Computed values

| Formula | Symmetry | Theory | Volume [Å3/atom] | observed |
|---|---|---|---|---|
| Sc5Te3 | P6_3/mcm, no. 193 | DFT-r2SCAN | 22.7 | - |
| Zr3ON | R-3, no. 148 | DFT-r2SCAN | 14.4 | - |
| Sc4In2O9 | P-3c1 | DFT-r2SCAN | 12.1 | - |
| MnAu2 | I4/mmm, no. 139 | DFT-r2SCAN | 16.7 | - |
| rhombohedral bismuth telluride | R-3m, no. 166 | vdW-DF-cx | 33.9 | volume = 33.87 Å³/atom (diffraction) |
| Ga8BiAs7 | F-43m | DFT-r2SCAN | 23.8 | - |
| chalcopyrite BeSnAs2 | - | DFT-r2SCAN | 22.3 | - |
| In3AlN4 | I-42m | DFT-r2SCAN | 14.1 | - |
| Sc2CdH2 | I4/mmm, no. 139 | DFT-r2SCAN | 13.9 | - |
| DyPtAl | Pnma | DFT-r2SCAN | 19.4 | - |
| SnVO4 | Cmmm, no. 65 | r2SCAN+U | 10.9 | - |
| chalcopyrite Ga2SbAs | - | r2SCAN+rVV10 | 25.3 | - |
| Ba2CoReO6 | Fm-3m | r2SCANh | 13.1 | - |
| Sr3ZnNb2O9 (strontium zinc niobate) | P-3m1, no. 164 | DFT-r2SCAN | 12.9 | - |
| TiVN | P4/nmm | DFT-r2SCAN | 11.0 | - |
| BaPt2Sn2 | P2_1/m, no. 11 | DFT-r2SCAN | 24.3 | - |